First-principles data

triclinic TlC₁₉F₅ [P1], spin polarization neglected by r2SCAN+rVV10 → volumetric mass density 3.21 g/cm3, energy of cohesion 6.66 eV per atom
monoclinic MnSc₂CrO₇ [C2/m] by r2SCAN+U → volumetric mass density 4.62 g/cm3, decomposition energy (negative if stable) 39 meV per atom
Tl2Cd3Se4 [Pnma] by r2SCAN+rVV10 → enthalpy of formation -0.6 eV per atom
cubic Mg₂Mn₃Ni₈Sn₃ [Pm-3m] by r2SCAN meta-GGA → magnetic moment 0.8 μB per atom
MgZr2Zn6 [P6/mmm] by DFT (PBE) → cell volume per atom 17 Å^3/atom
tetragonal Sr₂RhTaO₆ [I4/m] by HSE06 hybrid DFT → calculated E_gap 3.1 eV
tetragonal Pb₃Hf₂O₇ [I4/mmm] by HSE06+D3 → calculated minimum direct energy gap 3.04 eV, volumetric mass density 10.36 g/cm3, decomposition energy (negative if stable) 105 meV per atom
orthorhombic SrRu₂O₆ [Pmn2₁] by r2SCAN meta-GGA → site magnetic moment (max.) 1.22 μB, magnetization 0.00 T, energetic preference for ferromagnetism over the lowest-lying alternative ordering -183 meV per magnetic atom [experiment: SrRu2O6 (P-31m): ordered moment 1.34 μB (for Ru, 40 K, neutron powder diffraction)]
Na3Fe2O6 [C2] by r2SCAN meta-GGA (remark: the magnetic order is undecided) → site magnetic moment (max.) 3.02 μB, magnetization 0.10 T, energetic preference for ferromagnetism over the lowest-lying alternative ordering -71 meV per magnetic atom
LaRhN [P4/mmm] by r2SCAN meta-GGA → volumetric mass density 7.88 g/cm3, decomposition energy (negative if stable) 13 meV per atom, energy of cohesion 5.72 eV per atom, electronic DOS g(EF) 0.42 per eV per atom
hexagonal ThCoGa [P-62m], spin polarization neglected by r2SCAN meta-GGA → elastic shear modulus 46 GPa, E-modulus 123 GPa
monoclinic LiCoO₂ [C2/m] by r2SCAN meta-GGA → volumetric mass density 5.12 g/cm3, decomposition energy (negative if stable) 39 meV per atom, energy of cohesion 4.71 eV per atom [experiment: LiCoO2 (α-NaFeO2 type, R-3m): density 5.16 g/cm³]
rhombohedral NaRuO₃ [R-3c] by r2SCAN meta-GGA → magnetic moment 0.0 μB per atom
tetragonal TiCl₂F [P4₂/mmc] by r2SCAN+U+rVV10 → calculated difference between the minimum direct gap and the fundamental band gap of the freestanding monolayer 0.07 eV, depth of the highest occupied state below the vacuum level in an isolated layer 6.76 eV, vacuum level difference across the freestanding monolayer 0.00 eV, calculated band gap shift of the free-standing single layer relative to the bulk -0.19 eV, net magnetic moment per unit area of a freestanding monolayer 7.2 μB per nm²
orthorhombic Fe₂O₃ [Pmma] by r2SCAN+U → enthalpy of formation -1.6 eV per atom [experiment: Fe2O3 (α, R-3c): formation enthalpy -824.2 kJ/mol (298 K)]
monoclinic AgF₃ [C2/c] by r2SCAN meta-GGA → volumetric mass density 4.80 g/cm3, energy of cohesion 2.53 eV per atom
orthorhombic Al₃PSe₃ [Pmn2₁] by r2SCAN meta-GGA → magnetic moment 0.0 μB per atom
Li2MgHfS4 [I-4m2] by r2SCAN meta-GGA → magnetic moment 0.0 μB per atom
cubic Rb₃TaTe₄ [I-43m] by HSE06 hybrid DFT → calculated minimum direct energy gap 2.02 eV
hexagonal CrIr₃ [P6₃/mmc] by DFT (PBE) → site magnetic moment (max.) 0.96 μB, magnetization 0.13 T, magnitude of the spin polarization at the Fermi level 35 %, energetic preference for ferromagnetism over the lowest-lying alternative ordering 6 meV per magnetic atom
rhombohedral Sr₂Pt₁₃Au₄ [R-3m] by r2SCAN meta-GGA → magnetic moment 0.0 μB per atom
cubic Ni₇O₈ [Fm-3m], transition: Néel by r2SCAN linear response, mean field → mean-field Néel temperature T_N from linear-response theory 552 K
TiV6Os [Pm-3] by r2SCAN meta-GGA → cell volume per atom 14 Å^3/atom
monoclinic Fe₄VO₈ [C2/m] by r2SCAN+U → magnetic moment 0.1 μB per atom